At the GGA-PBEsol level, Al6N5P (No. 146) shows a bulk modulus of 168 GPa. At the SevenNet-l3i5 (machine-learned potential) level, Zr3TiSb4 (No. 156) shows a ΔH_f of -0.61 eV per atom. According to GGA-PBEsol, CsH5P2O8 (No. 2) ((100) in-plane biaxial strain of +1.5%) has an electron effective mass of 0.50 m_e. In experiments on UMn2Ge2 (I4/mmm), the net moment is 1.2 μB/atom (roughly, at a low temperature, by pulsed-field magnetisation, on a single crystal). At the GGA-PBEsol level, UMn2Ge2 (No. 139) ((001) plane strained biaxially by +3.6%, remaining dimensions unchanged) shows a magnetization M of 1.19 μ_B/atom. At the LDA+SOC level, NiCoPd3Al (No. 187) (at the lattice parameters of NiAuPd3Al) shows a density of states N(E) averaged over approximately E_F ± 0.2 eV of 1.254 states/eV per atom, a maximum local spin moment of 1.908 μ_B and a largest magnitude of the atomic orbital moment μ_L of 0.155 μ_B. According to MACE-MPA-0 (machine-learned potential), Sn5GeC4 (No. 8) has a ΔH_f of 0.72 eV per atom. At the HSE level, Cs2LiLuI6 (No. 123) (P4/mmm site ordering, fraction of unlike pairs = 33%) shows a calculated electronic band gap of 2.51 eV. In the lab, C4H10N2O4 (P212121) shows an optical gap of 5.1 eV (single crystal, UV-vis absorbance and diffuse reflectance edge). According to r2SCAN+D3(BJ), C4H10N2O4 (No. 19) has a calculated direct band gap of 5.380 eV. Measurements on Zr (Im-3m) find a volume of 23.72 Å³/atom (diffraction). According to rev-vdW-DF2, Zr (No. 225) has a volume per atom of 22.9 Å³/atom. At the r²SCAN level, MnBeSe2 (P-4m2) (spins up-up-down) shows a magnetization M of 0.42 μ_B/atom. According to RPA@r2SCAN, TiZrNbN2 (R3m) has a ΔH_f of -1.37 eV per atom. At the GGA-PBEsol level, Fe3CoPd2Ni6 (No. 99) ((110) in-plane biaxial strain of +1%) shows a magnetization M of 1.23 μ_B/atom.